Calculated properties

compound	space group	system	method	remark	formation energy per atom [eV atom⁻¹]	expt.
ordered Ge0.25Si0.75O2	Fmm2, #42	-	MACE-MPA-0 (machine-learned potential)	-	-2.65	-
Br6K2Sn	P4/mnc, #128	-	PBE+D3(BJ)	doubtful: it includes the strain energy of another functional's geometry	-1.45	Br6K2Sn (phase not stated): formation enthalpy -1218 kJ/mol (298 K)
BiLiPtRh	F-43m, #216	-	RPBE	doubtful: it includes the strain energy of another functional's geometry	-0.20	-
ordered ZnS0.25Te0.75	Pmm2, #25	-	LDA	doubtful: it includes the strain energy of another functional's geometry	-0.47	-
Al2GaO6Sc	R32, #155	R32 order with 75% unlike pairs	GGA-PBEsol	-	-2.92	-
HfSnO4	P4/mmm	-	GGA-PBE	-	-2.33	-
VMnAlC	P3m1	P3m1 order with 17% unlike pairs	MACE-MPA-0 (machine-learned potential)	-	-0.37	-
NiRu2	P-3m1	-	r²SCAN	-	0.18	-
ordered NiGe0.5Si0.5	P21, #4	-	PET-OMat-S (machine-learned potential)	-	-0.26	-
CHg2Na2Se	P-6m2, #187	-	MACE-MPA-0 (machine-learned potential)	-	0.42	-
O6ReW	P4/mmm, #123	-	r²SCAN	doubtful: it includes the strain energy of another functional's geometry	-2.01	-
CaLaO4Sc	I4mm, #107	-	GGA-PBEsol	-	-2.83	-
InN4Sc2Y	I-4m2, #119	-	GGA-PBEsol	-	-1.42	-
Ge3O8Ti	Immm, #71	-	GGA-PBE	-	-1.95	-
C2NbPb	P-3m1, #164	-	GGA-PBE	doubtful: it includes the strain energy of another functional's geometry	0.70	-
Co9Cu5	P3m1, #156	-	PET-OMat-S (machine-learned potential)	-	0.08	-
CoIn3Lu8	P63mc, #186	-	GGA-PBE	-	-0.36	-
Cu5Pt	P4/mmm, #123	-	RPBE	-	-0.05	-
Ge2Re	C2/m, #12	-	PET-MAD-S 1.6 (machine-learned potential)	-	0.03	Ge2Re (phase not stated): formation enthalpy -8.37 kJ/mol (vapor-tension measurements)
C2GeSi2	R3m, #160	-	optB88-vdW	doubtful: it includes the strain energy of another functional's geometry	0.62	-
CoTi	Pm-3m, #221	-	GGA-PBE	-	-0.35	formation enthalpy -82.6 kJ/mol (298 K, direct synthesis calorimetry)
PbTe3Zr	R3m, #160	-	LDA	-	-0.65	-
BiSb3Te6	-	sheet	PET-OMAD-S (machine-learned potential)	-	-0.12	-
CdGaGeH	P3m1, #156	-	GGA-PBE	-	0.27	-